Computed values

tetragonal Co6MoTa (P4/mmm) by PET-OMat-S (machine-learned potential) -> bulk modulus 226 GPa
hexagonal close-packed potassium by MACE-MPA-0 (machine-learned potential) -> elastic constant C44 0.79 GPa
Sr2ZrTiO6 (Fm-3m) by LAK -> electron effective mass m* 0.68 mₑ
orthorhombic GeSn2SiO8 (Cmm2) by PBEsol -> electron effective mass m* 0.23 mₑ
orthorhombic Zn2Cd2Se3Te (Pmm2) by PET-MAD-S 1.6 (machine-learned potential) -> lowest Γ-point phonon frequency excluding acoustic modes (imaginary reported as negative) 41.85 cm^-1
tetragonal LiSbO2 (P4mm), ε_[110] = +0.8%, uniaxial by HSE06@PBE (remark: doubtful: the step to a band edge, which was taken from another method's bands, may not hold here) -> calculated bandgap energy 1.88 eV
LaNi3 (R-3m), +1% biaxial strain in the (0001) plane by CHGNet 0.3.0 (machine-learned potential) -> average volume per atom 15.5 Å³/atom [measured: unstrained LaNi3 (R-3m): volume = 15.56 Å³/atom (diffraction)]
tetragonal NbMoN2 (P4/mmm) by MACE-MPA-0 (machine-learned potential) (remark: without LO-TO splitting) -> highest optical phonon frequency at Γ 349 cm^-1
tetragonal ordered Hf0.5Ti0.5N (P4/mmm), +1.6% strain along the [110] axis, no transverse cell relaxation by PBEsol (remark: without LO-TO splitting) -> highest optical phonon frequency at Γ 578 cm^-1
Ta2WZrSi4 (Pmm2) by r2SCAN -> D_calc 9.595 g/cm^3, mean nearest-neighbour (NN) spacing 2.610 Å, lattice parameter along the a axis 3.038 Å, lattice constant b 7.988 Å, lattice parameter c 5.344 Å, average distance from the Zr site to its 12 nearest neighbors 2.916 Å
tetragonal ordered Sn0.1Si0.9 (I-4m2) by LDA (remark: doubtful: the gap is so narrow that the bands may be inverted) -> electron effective mass m* 0.29 mₑ
cubic zirconium dibromide (Fm-3m) by PBE -> N(E) within ~0.2 eV of EF 2.144 states/eV per atom, avg. Fermi velocity vF 1.474 10⁵ m/s
Sn5Bi (R-3m) by PBE -> calculated bandgap energy 0.00 eV
Ruddlesden-Popper HfSr2O4 (I4/mmm), under an applied pressure of 4 GPa by PET-OMAD-S (machine-learned potential) -> average volume per atom 14.5 Å³/atom
rhombohedral ordered In0.5Ga0.5Se (R3m) by r²SCAN+D3(BJ) -> electron effective mass m* 0.11 mₑ
Y5Pt2Bi (I4/mcm) by PET-OMat-S (machine-learned potential) -> average volume per atom 26.4 Å³/atom
tetragonal NiAgSrAs2 (I-4m2), biaxially strained by -1% in the (001) plane by PBE -> N(E) within ~0.2 eV of EF 0.383 states/eV per atom
rhombohedral In4P2NSb (R3m), biaxially strained by +1% in the (0001) plane by r2SCAN -> N(E) within ~0.2 eV of EF 0.102 states/eV per atom, E(ε) − E(0) 1.628 meV/atom, mean in-plane stress σ∥ (positive = tensile) 1.172 GPa
β-tin nitride by PBE+D3(BJ) -> formation enthalpy 0.38 eV atom⁻¹
CdTe (P63/mmc) by r2SCAN -> formation enthalpy -0.37 eV atom⁻¹ [measured: CdTe (F-43m): formation enthalpy = -103 kJ/mol (298 K)]
TaW (Cmmm), -4.5% uniaxial strain along [010], other dimensions held by PBEsol -> N(E) within ~0.2 eV of EF 0.652 states/eV per atom, avg. Fermi velocity vF 7.155 10⁵ m/s, E(ε) − E(0) 42.53 meV/atom, uniaxial stress (tension positive) -19.53 GPa
tetragonal WSnO5 (I4mm), under an applied pressure of 12 GPa by PBE -> average volume per atom 17.0 Å³/atom
tetragonal vanadyl molybdate (P4/n), +2.4% biaxial strain in (001), no Poisson relaxation by r2SCAN -> magnetic moment per atom 0.14 μB/atom
cubic rubidium hexafluoronickelate(IV) (Fm-3m) by HSE06 -> calculated minimum direct band gap 4.419 eV
orthorhombic CoRuMoNb (Pmmm), +1% biaxial strain in (100), no Poisson relaxation by LDA -> N(E) within ~0.2 eV of EF 1.056 states/eV per atom, avg. Fermi velocity vF 4.541 10⁵ m/s, E(ε) − E(0) 4.770 meV/atom, mean in-plane stress σ∥ (positive = tensile) 5.542 GPa
rhombohedral Al2InSc2N5 (R-3m) by PET-OMat-S (machine-learned potential) -> average volume per atom 10.6 Å³/atom
monoclinic Ga7InSe4S4 (Cm) by PBE+D3 -> calculated bandgap energy 0.94 eV
hexagonal titanium dioxide (P6_222) by GLLB-SC -> electron effective mass m* 1.43 mₑ [measured: TiO2 (anatase, I41/amd): electron mass = 1 m_e (single crystal)]
rock salt calcium selenide by PET-OMat-S (machine-learned potential) -> average volume per atom 26.6 Å³/atom
WC-type niobium nitride by PBEsol -> D_calc 8.339 g/cm^3, mean nearest-neighbour (NN) spacing 2.215 Å, lattice parameter along the a axis 2.934 Å, lattice parameter c 2.856 Å, d_min(Nb–any atom) 2.215 Å [measured: a = 2.95 Å (WC type, Nb-rich limit of homogeneity range); NbN (NaCl type, Fm-3m): density = 8.4 g/cm³]
rhombohedral GaInPAs (R3m) by LDA -> average volume per atom 23.5 Å³/atom
monoclinic Al6GaP7 (Cm) by WC (remark: doubtful: it includes the strain energy of another functional's geometry) -> formation enthalpy -0.57 eV atom⁻¹